Sn2Ru [I4/mcm] (ε_biax = +2% in the (110) plane) was studied in DFT-HSE06, where its lowest optical phonon at the zone centre (negative if imaginary) equals 85.57 cm⁻¹. Within PET-MAD-S 1.6 (machine-learned potential), Mg3CuS3Se [Cm] is found to have a bulk modulus of 57 GPa. Within DFT-PBEsol, RuTaK2O6 [Fm-3m] (remark: doubtful) is found to have a bulk modulus of 195 GPa. Within SG4, Sn3PbTeSe3 [Amm2] is found to have a volume of 27.7 Å³ per atom. Within PET-MAD-S 1.6 (machine-learned potential), ZnLiNaGeSe4 [Pc] is found to have a formation energy of -0.88 eV per atom. Within evGW@r2SCAN, AlN [F-43m] (+1.5% uniaxial strain along [001]) is found to have a calculated smallest direct gap of 6.692 eV. When AlN (F-43m) is measured, the smallest direct gap is 5.93 eV (film, spectroscopic ellipsometry). Mg4CdS2Se3 [Imm2] was studied in PET-MAD-S 1.6 (machine-learned potential), where its lowest optical phonon at the zone centre (negative if imaginary) equals 45.85 cm⁻¹. Within HSE12, Pd2PtZr [P4/mmm] (remark: doubtful: the average over energy may be far from the value at the Fermi level itself, and can even change the other way) is found to have a density of states within about 0.2 eV of the Fermi level of 0.150 states/eV per atom and a mean Fermi velocity of 5.091 10⁵ m/s. SnInAu2 [I-4m2] (at the lattice parameters of Au2PdSn) was studied in TM, where its density of states within about 0.2 eV of the Fermi level equals 0.341 states/eV per atom and its mean Fermi velocity equals 10.83 10⁵ m/s. KNaMg2Ge4O10F2 [C2/m] was studied in B3LYP, where its volume equals 14.0 Å³ per atom. WTa2Si6 [C222] was studied in rev-vdW-DF2 (remark: doubtful: it includes the strain energy of another functional's geometry), where its formation energy equals -0.36 eV per atom. Within DFT-PBEsol, Hg2KBSe2S2 [Pmn21] (remark: doubtful) is found to have a density of states within about 0.4 eV of the Fermi level of 0.114 states/eV per atom. Within r2SCAN+SOC, MoNbGe4 [C2/m] is found to have a volume of 15.6 Å³ per atom. Within DFT-r2SCAN, CoN [F-43m] (at 6 GPa) (remark: without LO-TO splitting) is found to have a highest zone-center phonon of 666 cm⁻¹. Within DFT-PBEsol, ZnCd4S4Se [R3m] is found to have an elastic constant C13 of 43.50 GPa, an elastic constant C33 of 102.2 GPa, an elastic constant C44 of 16.39 GPa, a Poisson's ratio (Hill average) of 0.360, a longitudinal speed of sound in a polycrystal of 4.203 km/s and a transverse speed of sound in a polycrystal of 1.967 km/s. SiSSe [Cmmm] (at 4 GPa) was studied in r2SCAN+D3(BJ), where its calculated smallest direct gap equals 2.294 eV. Within PET-OMAD-S (machine-learned potential), ScLaSi [P4/nmm] is found to have a volume of 24.3 Å³ per atom. LaBa2O3F [P4/nmm] was studied in DFT-HSE06 (remark: without LO-TO splitting), where its highest zone-center phonon equals 567 cm⁻¹. Within DFT-r2SCAN, brownmillerite In2Sr2O5 [Ima2] (uniaxial [001] strain of +2%) is found to have a calculated smallest direct gap of 1.513 eV. Within DFT-HSE06, Y4ScN5 [I4/m] (at the lattice parameters of ScIn4N5) is found to have a calculated band gap of 0.79 eV. Within PET-OMat-S (machine-learned potential), Cu8Co [I4/mmm] is found to have an elastic constant C44 of 82.36 GPa, a Poisson's ratio (Hill average) of 0.339, a longitudinal speed of sound in a polycrystal of 4.927 km/s, a transverse speed of sound in a polycrystal of 2.430 km/s and an elastic Debye temperature of 357.9 K. ZnAgYCa [F-43m] was studied in PET-MAD-S 1.6 (machine-learned potential), where its lowest optical phonon at the zone centre (negative if imaginary) equals 83.24 cm⁻¹. CdAlSbSe [R3m] (-3.6% biaxial strain in the (0001) plane) was studied in DFT (LDA), where its energy relative to the unstrained cell equals 25.54 meV/atom and its mean in-plane stress, positive in tension equals -4.253 GPa. monoclinic barium bismuthate [C2/m] (ε_biax = -2% in the (001) plane) was studied in HSE12s, where its volume equals 15.9 Å³ per atom. When unstrained BaBiO3 (C2/m) is measured, the volume is 16.51 Å³/atom (diffraction). TlPF6 (thallium hexafluorophosphate) [R-3m] (ε_biax = +1.6% in the (0001) plane) was studied in PET-OMat-S (machine-learned potential), where its volume equals 16.3 Å³ per atom. As measured, unstrained TlPF6 (Pa-3) has a volume of 15.64 Å³/atom (diffraction). AgIrZn2 [I-4m2] was studied in DFT-PBEsol (remark: without LO-TO splitting), where its highest zone-center phonon equals 200 cm⁻¹. Within mBEEF, Zr2Si (dizirconium silicide) [I4/mcm] (ε_biax = +0.8% in the (001) plane) is found to have a volume of 19.4 Å³ per atom. Experiment gives unstrained Zr2Si (I4/mcm) a volume of 19.39 Å³/atom (diffraction). Within TASK, LuBS3 [C2/m] is found to have a calculated band gap of 2.38 eV. Bi2S3 (bismuth(III) sulfide) [P21/m] (at the lattice parameters of Bi2Se3) was studied in DFT-PBEsol, where its lowest optical phonon at the zone centre (negative if imaginary) equals 37.29 cm⁻¹. Within DFT-HSE06, MgPd2Cu [Fm-3m] is found to have a bulk modulus of 123 GPa. Within DFT-r2SCAN, Cd2Mg2SeTe3 [Amm2] (remark: without LO-TO splitting) is found to have a highest zone-center phonon of 275 cm⁻¹. Within OFR2, Cu2LaSrSb2 [P-3m1] (remark: doubtful: it includes the strain energy of another functional's geometry) is found to have a formation energy of -0.83 eV per atom.